{"compound": "scheelite scandium vanadate", "system": "-2.4% strain applied along the [110] axis", "method": "TASK", "calculated smallest direct gap [eV]": 3.046, "lab value": "unstrained ScVO4 (I41/amd): optical gap 3.49 eV (77 K, lowest band of the luminescence excitation spectrum)"}